First-principles data

compound & symmetry & case & experimental value & method & remark & result \\
\hline
orthorhombic Ti₂VMoSi₈ & C222 & - & - & DFT-PBEsol & - & DOS within ~0.4 eV of E_F 0.373 states/eV per atom; TiMoSi₄–TiVSi₄ mixing energy (F222 endmembers as reference) -0.526 meV atom⁻¹ \\
In & Im-3m & (111) surface, 5.5 Å film & In (tetragonal, In type, I4/mmm): work function 4.08 eV & DFT-PBEsol & - & electron work function 4.19 eV \\
monoclinic YSc₄N₅ (100) & C2/m & 18.6 Å thin film & - & DFT-PBEsol & - & ionisation energy 3.84 eV \\
monoclinic Mg₄Zn₄Te₅Se₃ & Pm & - & - & DFT (LDA) & - & directionally averaged hole effective mass (harmonic mean) 0.345 m_0 \\
RuCoCu2 & P3m1 & - & - & DFT-PBEsol & - & ΔE_f 0.17 eV/atom \\
VSiC2 & P3m1 & Ga substituting for Si (site 2 of 2), 1 in 8 & - & DFT-r2SCAN & doubtful: the average over energy may be far from the value at the Fermi level itself, and can even change the other way & DOS within ~0.4 eV of E_F 0.366 states/eV per atom \\
trigonal WVS₂Te₂ & P3m1 & Bi on the Te site (next to 3 V), on 1 of 8 sublattice sites & - & PET-OMat-S (machine-learned potential) & doubtful: it includes the strain energy of another functional's geometry & substitutional energy 0.83 eV \\
ZrTiSi4 & Amm2 & (010) surface, 5.4 Å film & - & DFT-r2SCAN & - & electron work function 4.43 eV \\
orthorhombic CaH₂ (100) & - & 11.8 Å thin film & - & HSE06@PBE & - & calculated direct gap E_g,dir 4.482 eV \\
CdO & Fm-3m & (001) surface, 21.2 Å film & CdO (Fm-3m): mean surface energy 0.5 J/m² (rough surface enthalpy from heat of dissolution of powder, heat of solution calorimetry) & MACE-MPA-0 (machine-learned potential) & - & surface energy per unit area 0.51 J/m² \\
rhombohedral GaAl₃As₃Bi (112̄0) & R3m & 8.3 Å thin film & - & DFT-HSE06 & - & calculated VBM–CBM gap 1.36 eV \\
purple gold (Al₂Au) & - & (111) facet, 17.3 Å thin film & - & DFT-PBEsol & - & electron work function 4.44 eV \\
LaIr2As2 & P4/nmm & (100) surface, 8.7 Å film & - & PET-OMat-S (machine-learned potential) & - & surface energy per unit area 0.84 J/m² \\
orthorhombic CrCoCu (110) & Imm2 & 10.1 Å thin film & - & DFT-PBEsol & doubtful & surface energy per unit area 2.49 J/m² \\
trigonal Sn₃S₅Se & P3m1 & Sb on the S site (site 3 of 5), 5% Sb-doped & - & DFT (LDA) & doubtful & total magnetization of the cell 0.000 μB; max. atomic spin moment m_s 0.000 μB \\
monoclinic MnPSe₃ & C2/m & - & MnPSe3 (R-3): ordered moment 4.67 μB (for Mn, give or take 0.15, at 15 K, by neutron total scattering, on a powder) & rVV10 & not the ground state & DOS within ~0.2 eV of E_F 0.312 states/eV per atom; spin polarisation of the electronic states near the Fermi level 31.36 %; max. atomic spin moment m_s 4.194 μB \\
zinc-blende CdS & - & - & band gap 2.4 eV (zincblende, 300 K, direct) & PBE0@PBE & - & calculated VBM–CBM gap 2.64 eV \\
tetragonal FeTe & P4/nmm & 2D slab, 1 layer thick & - & PBE+D3(BJ) & - & ΔE_f 0.05 eV/atom \\
Cu6Hg3As4S12 & R3 & - & a = 13.75, c = 9.36 Å (diffraction) & DFT-PBE & - & a 13.95 Å; c-axis length 9.459 Å \\
Janus SnSSe & - & 2D slab, 3-layer stack & - & r2SCAN+D3(BJ) & doubtful & ionisation energy 5.96 eV \\
NbSSe & P-3m1 & As substituting for Se, 1 in 8 & - & DFT-PBE & doubtful: it includes the strain energy of another functional's geometry & substitutional energy 1.70 eV \\
orthorhombic WMo₂Si₆ (001) & C222 & 13.2 Å thin film & - & SCAN & doubtful: it includes the strain energy of another functional's geometry & surface energy per unit area 2.19 J/m² \\
orthorhombic NaLiAg₂Cl₄ & Pmm2 & neutral Ag antisite on the Li site, 32-atom supercell, elemental reference states & - & DFT-PBEsol & - & ΔE_f 2.79 eV \\
monoclinic Fe₃Co₂Pt & P2/m & - & - & DFT-r2SCAN & - & DOS within ~0.4 eV of E_F 0.539 states/eV per atom; spin polarisation of the electronic states near the Fermi level -53.24 %; max. atomic spin moment m_s 3.113 μB \\